First-principles data

Ba2MnWO6 in #139; DFT (PBEsol) (remark: not the ground state); lattice constant a: 5.758 Å; lattice constant c: 8.144 Å
CsCu3O2 in #164, Pt_Cu, doped with 11.1% platinum; r2SCAN meta-GGA; lattice constant a: 5.099 Å; lattice constant c: 5.624 Å; mean distance from the doped site to its 2 nearest neighbours: 2.028 Å; change in volume per atom: 0.927 %
ZrRh2Cu in #225; r2SCAN meta-GGA; lattice constant a: 6.217 Å
ordered CsSnCl2.5I0.5 in #38; r2SCAN meta-GGA; lattice constant a: 5.594 Å; lattice constant b: 11.89 Å; lattice constant c: 11.38 Å
ThPo2Br2 in #12, S_Br, 1 in every 12 substituted; DFT (PBEsol); lattice constant a: 7.198 Å; lattice constant b: 14.46 Å; lattice constant c: 7.390 Å; mean distance from the doped site to its 2 nearest neighbours: 2.625 Å; change in volume per atom: -0.848 %
CuAsF5 in #15; r2SCAN+D3(BJ) (remark: not the ground state); lattice constant a: 6.803 Å; lattice constant b: 7.783 Å; lattice constant c: 7.116 Å
Fr2AsCl5 in #107, Te_Cl (site 2 of 2), 1 in every 20 substituted; HSE06 hybrid DFT; lattice constant a: 7.976 Å; lattice constant c: 9.866 Å; mean distance from the doped site to its nearest neighbour: 2.632 Å; change in volume per atom: 2.432 %
Sc4C3 in #220; r2SCAN meta-GGA; lattice constant a: 7.205 Å; vs experiment: a = 7.207 Å
HfCoPtIn in #160, Hg_In, 1 in every 8 substituted; DFT (PBEsol); lattice constant a: 4.511 Å; lattice constant c: 11.06 Å; mean distance from the doped site to its 8 nearest neighbours: 2.796 Å; change in volume per atom: -0.144 %
Sc3Zn7Ga2 in #12; r2SCAN meta-GGA; lattice constant a: 9.059 Å; lattice constant b: 5.232 Å; lattice constant c: 8.828 Å; density: 6.178 g/cm³; mean distance to the nearest neighbour: 2.668 Å; β of the conventional cell: 109.9 °
Ti2Ge in #157, Zn_Ge (site 1 of 2), 1 in every 9 substituted; r2SCAN meta-GGA; lattice constant a: 6.957 Å; lattice constant c: 3.487 Å; mean distance from the doped site to its 9 nearest neighbours: 2.608 Å; change in volume per atom: -0.037 %
Zn3PBrI2 in Pm; HSE06 hybrid DFT; lattice constant a: 6.947 Å; lattice constant b: 4.119 Å; lattice constant c: 7.164 Å